{"formula": "zinc-blende SiGe", "sg": "F-43m", "xc": "GFN1-xTB (tight binding)", "calculated largest spacing between adjacent energy levels near the Fermi level [eV]": 0.342, "calculated highest occupied to lowest unoccupied eigenvalue gap [eV]": 0.342, "measured": "Si0.5Ge0.5 (alloy, amorphous): optical gap = 1.45 eV (film, hydrogenated a-Si,Ge:H, about 50 at.% Ge, glow discharge, Tauc plot)"}
{"formula": "GaRuSr4O8", "sg": "Cmmm", "case": "Na-for-Sr substitution (site 2 of 2), Na doping level: 25%", "xc": "HISS", "remark": "not the ground state; doubtful", "calculated largest spacing between adjacent energy levels near the Fermi level [eV]": 2.453}
{"formula": "ZnMgO2", "sg": "I-42d", "case": "+0.75% biaxial strain in the (001) plane", "xc": "DFT-HSE06", "calculated largest spacing between adjacent energy levels near the Fermi level [eV]": 3.684, "calculated highest occupied to lowest unoccupied eigenvalue gap [eV]": 3.684, "measured": "ZnMgO2 (alloy, P63mc): band gap = 4.5 eV (film)"}
{"formula": "Hg5CdTe6", "sg": "P1", "case": "neutral missing Te atom (site 1 of 6), 24 atoms/cell", "xc": "M06", "calculated largest spacing between adjacent energy levels near the Fermi level [eV]": 1.218, "calculated highest occupied to lowest unoccupied eigenvalue gap [eV]": 1.218}
{"formula": "ZrSiC2", "sg": "P3m1", "case": "Ta-for-Zr substitution, site fraction 1/9", "xc": "r2SCAN-L", "calculated largest spacing between adjacent energy levels near the Fermi level [eV]": 0.794, "calculated highest occupied to lowest unoccupied eigenvalue gap [eV]": 0.000}
{"formula": "BaPbOsO6", "sg": "P312", "xc": "DFT-HSE06", "calculated largest spacing between adjacent energy levels near the Fermi level [eV]": 0.925, "calculated highest occupied to lowest unoccupied eigenvalue gap [eV]": 0.925}
{"formula": "NiCaF6", "sg": "R-3", "case": "O-for-F substitution, site fraction 1/24", "xc": "r2SCAN+rVV10", "calculated largest spacing between adjacent energy levels near the Fermi level [eV]": 1.306, "calculated highest occupied to lowest unoccupied eigenvalue gap [eV]": 1.306}
{"formula": "Ge11Si", "sg": "Pm", "xc": "DFT-HSE06", "calculated largest spacing between adjacent energy levels near the Fermi level [eV]": 0.772, "calculated highest occupied to lowest unoccupied eigenvalue gap [eV]": 0.772}
{"formula": "Cs2Tl3Br5", "sg": "C2/m", "case": "In substituting for Tl (6-fold site), 1 in 9", "xc": "DFT-r2SCAN", "calculated largest spacing between adjacent energy levels near the Fermi level [eV]": 2.842, "calculated highest occupied to lowest unoccupied eigenvalue gap [eV]": 2.842}
{"formula": "trigonal InNa3Cl6", "sg": "P-31c", "case": "S-for-Cl substitution, site fraction 1/24", "xc": "HISS", "calculated largest spacing between adjacent energy levels near the Fermi level [eV]": 2.990, "calculated highest occupied to lowest unoccupied eigenvalue gap [eV]": 2.990, "net spin magnetic moment per cell [Bohr magnetons]": 1, "highest spin moment of any atom [Bohr magnetons]": 0.706}
{"formula": "SnMgSi2O6", "sg": "C2/c", "case": "neutral antisite Mg on the Sn sublattice, 60 atoms/cell", "xc": "DFT-HSE06", "calculated largest spacing between adjacent energy levels near the Fermi level [eV]": 4.373, "calculated highest occupied to lowest unoccupied eigenvalue gap [eV]": 4.373}
{"formula": "M'-type TaYO4", "case": "Pb-for-Ta substitution, site fraction 1/4", "xc": "PBEsol0", "calculated largest spacing between adjacent energy levels near the Fermi level [eV]": 3.670, "net spin magnetic moment per cell [Bohr magnetons]": 1, "highest spin moment of any atom [Bohr magnetons]": 0.335, "measured": "TaYO4 (P2/c): optical gap = 5.1 eV (at an unstated temperature, from absorption and luminescence, on a powder)"}
{"formula": "Pt5S4Se6", "sg": "P-3m1", "xc": "HSE06+D3(BJ)", "calculated largest spacing between adjacent energy levels near the Fermi level [eV]": 0.468, "calculated highest occupied to lowest unoccupied eigenvalue gap [eV]": 0.468}
{"formula": "Mn2MgO4", "sg": "Fddd", "xc": "GW (G₀W₀@r2SCAN)", "calculated largest spacing between adjacent energy levels near the Fermi level [eV]": 2.941, "calculated highest occupied to lowest unoccupied eigenvalue gap [eV]": 2.941}
{"formula": "Zn2GeO4", "sg": "I41/amd", "case": "Sn-for-Ge substitution, site fraction 1/4", "xc": "vdW-DF2", "remark": "doubtful", "calculated largest spacing between adjacent energy levels near the Fermi level [eV]": 0.703, "measured": "undoped Zn2GeO4 (willemite, R-3): band gap = 4.6 eV"}
{"formula": "AlLaB2O6", "sg": "R-3", "xc": "HSEsol", "calculated largest spacing between adjacent energy levels near the Fermi level [eV]": 7.125, "calculated highest occupied to lowest unoccupied eigenvalue gap [eV]": 7.125}